compound, space group, system, theory, remark, result, measured
WSe2, -, "2D sheet, using the WS2 cell parameters", PBE, -, hole mass (harmonic mean over directions) 0.518 m_e, -
PbGe9, "Imm2, no. 44", -, r2SCAN, -, density of states within about 0.2 eV of the Fermi level 0.050 states/eV per atom, -
Mg3S2Se, "P-3m1, no. 164", -, LDA, -, lattice constant a 3.692 Å; lattice constant c 9.045 Å; density 3.359 g/cm³; mean distance to the nearest neighbour 2.599 Å; shortest distance from Se to its first shell of neighbours 2.659 Å; longest distance from Se to its first shell of neighbours 2.659 Å, -
WSnTe4, -, 2D sheet, PBEsol, -, formation energy 0.12 eV per atom, -
Ge2SiN4, Imma, -, PBE+D3(BJ), -, theoretical band gap 2.26 eV, -
ZnRuAs2, "R3m, no. 160", -, MACE-MPA-0 (machine-learned potential), -, volume 22.0 Å³ per atom, -
alpha-AgSbS2, "C2/c, no. 15", -, PBE, -, formation energy -0.20 eV per atom, "AgSbS2 (phase not stated): formation enthalpy = -0.267 eV/atom (298 K, EMF)"
Ruddlesden-Popper Sr2MoO4, -, under uniaxial strain of -2.4% in the [100] direction, PBEsol, -, lattice constant c 12.93 Å; density 5.839 g/cm³; mean distance to the nearest neighbour 2.113 Å; shortest distance from Mo to its first shell of neighbours 1.893 Å; longest distance from Mo to its first shell of neighbours 2.112 Å; mean transverse strain 0.531 %, "unstrained Sr2MoO4 (I4/mmm): a = 3.918, c = 12.854 Å (powder X-ray diffraction)"
Mg2NCl, R-3m, +1.5% shear strain between [11-20] and [1-100], PBEsol, doubtful, hole mass (harmonic mean over directions) 0.710 m_e, -
RuSi2, "Fm-3m, no. 225", using the CoSi2 cell parameters, LDA, -, density of states within about 0.2 eV of the Fermi level 0.592 states/eV per atom; mean Fermi velocity 6.445 10⁵ m/s, -
wurtzite MgO, "P6_3mc, no. 186", using the ZnO cell parameters, MACE-MPA-0 (machine-learned potential), -, elastic constant C44 50.48 GPa; Poisson's ratio (Hill average) 0.290; longitudinal speed of sound in a polycrystal 8.126 km/s; transverse speed of sound in a polycrystal 4.417 km/s; elastic Debye temperature 633.5 K, "MgO (periclase, Fm-3m): transverse speed of sound = 6.05 km/s (298 K, isotropic aggregate (VRH)); unstrained MgO (Fm-3m): Debye temperature = 945 K (300 K, from elastic constants); unstrained MgO (cubic, Fm-3m): Poisson's ratio = 0.18; unstrained MgO (rock salt, Fm-3m): longitudinal speed of sound = 9.696 km/s (293 K, Hill average of single-crystal constants, resonance)"
CuPt-ordered GaAlAs2, R3m, "+3% uniaxial strain along [1-100], other dimensions held", PBE+D3(BJ), -, "energy relative to the unstrained cell 8.211 meV/atom; uniaxial stress, positive in tension 3.772 GPa", -